Sr2SiF8 in C2/m, (001) surface, 13.1 Å film / sX-LDA / computed bandgap energy 7.75 eV
GeInTe in R3̄m, No. 166, 2D form, thickness 1 layer / PBEsol+D3(BJ) / computed bandgap energy 0.32 eV
Ga₂Rh₂Sr in P4/nmm, No. 129 / DFT-r2SCAN / computed bandgap energy 0.00 eV
(100) Ag₂I₄Te surface in I4/m, No. 87, 12.0-Å-thick slab / DFT-HSE06 / computed bandgap energy 1.84 eV
(100) BLaS₃ surface in P2₁/m, No. 11, 10.0-Å-thick slab / DFT-PBEsol / computed bandgap energy 1.34 eV [experiment: bulk BLaS3 (Pna21): band gap = 2.9 eV (powder, diffuse reflectance)]
Ge₃RuSr in I4mm, No. 107 / DFT-HSE06 / computed bandgap energy 0.00 eV
Ba₃Ge₂In₂ in Immm, No. 71 / DFT-HSE06 / computed bandgap energy 0.00 eV
Ta₃W, (110) surface slab, approx. thickness 9 Å, Mo instead of the outermost W / HISS / computed bandgap energy 0.00 eV